tetragonal CaPt2Y (P4/mmm)
functional: PBEsol
remark: without LO-TO splitting
ω_max(Γ): 235 cm^-1

monoclinic HfHgLi4 (C2/m)
functional: MACE-MPA-0 (machine-learned potential)
Debye temperature from elastic wave velocities: 172.7 K

hexagonal titanium diselenide (P6_3/mmc), 2D form, 3-layer slab
functional: HSE06+D3(BJ)
calculated bandgap energy: 0.00 eV
expt.: TiSe2 (single layer, (1x1) normal phase, P-3m1): band gap = 0.1 eV (monolayer, film, 300 K, ARPES)

Sr2GeS4 (P21/m), Pb substituting for Sr (site 2 of 2), 1 in 8
functional: HSE06
remark: doubtful: it includes the strain energy of another functional's geometry
substitutional energy: 3.70 eV

K2ScRuO6 (Fm-3m), Rb substituting for K, 1 in 8
functional: mBEEF
electronic density of states near the Fermi level (within about 0.4 eV): 0.420 states/eV per atom

rhombohedral ErO2Rb (R-3m), (11-20) facet, 3.4-Å-thick slab
functional: MS1
remark: doubtful: it includes the strain energy of another functional's geometry
surface energy σ: 0.67 J/m^2

MgCu2SnSe4 (I-42m), neutral Sn vacancy, 32-atom cell
functional: revPBE0
remark: doubtful: the moment doesn't fit the electron count, so bands are partly filled on this k-mesh
calculated width of the largest electronic gap close to E_F: 0.530 eV
calculated ε(lowest unoccupied) − ε(highest occupied): 0.000 eV
total magnetic moment per cell: 1.75 μ_B
largest atomic spin magnetic moment: 0.155 μ_B

Ta2AgF12 (P-1)
functional: SevenNet-0 (machine-learned potential)
remark: doubtful: it includes the strain energy of another functional's geometry
E_form: -2.76 eV/atom